DFT results

Task: estimate the PBE+D3(BJ) result for HgMgSeTe (Pmm2).
Answer: V/N 31.0 Å3/atom

Q: What does GGA-PBEsol give for B₂LaScSe₆ (R3̄, #148)?
A: The V/N is 24.8 Å3/atom.

Task: estimate the r²SCAN result for Ga5P3Sb2 (R3m).
Answer: V/N 23.6 Å3/atom

Q: What does GGA-PBEsol give for ordered SrTi₀.₅Zr₀.₅O₃ (Fm3̄m, #225)?
A: The V/N is 12.9 Å3/atom.

Task: estimate the GGA-PBEsol result for GeO₆Si₂ (C222, #21) (+0.8% strain applied along the [001] axis).
Answer: V/N 14.9 Å3/atom

When HfO2 (P21/c) is measured, the volume is 11.53 Å³/atom (diffraction).
Task: estimate the WC result for rutile hafnium(IV) oxide.
Answer: V/N 12.4 Å3/atom

Q: What does GGA-PBEsol give for ordered Cd₀.₂₅Hg₀.₇₅Te (P4̄3m, #215)?
A: The V/N is 34.5 Å3/atom.

In the lab, SbO2 (C2/c) shows a volume of 12.66 Å³/atom (diffraction).
Task: estimate the SevenNet-l3i5 (machine-learned potential) result for β-SbO2 (C2/c).
Answer: V/N 13.7 Å3/atom

Task: estimate the PET-OMAD-S (machine-learned potential) result for cubic perovskite CaNbO₃.
Answer: V/N 12.6 Å3/atom

Q: What does MACE-MPA-0 (machine-learned potential) give for ZrW (Cmmm)?
A: The V/N is 18.8 Å3/atom.

Q: What does GGA-PBE give for ordered InP₀.₅As₀.₅ (P3m1, #156)?
A: The V/N is 28.0 Å3/atom.

Experimentally, unstrained InPO4 (Cmcm) has a volume of 11.75 Å³/atom (diffraction).
Task: estimate the GGA-PBEsol result for indium orthophosphate (InPO₄) (Pnma, #62) (+2.4% strain applied along the [010] axis).
Answer: V/N 12.6 Å3/atom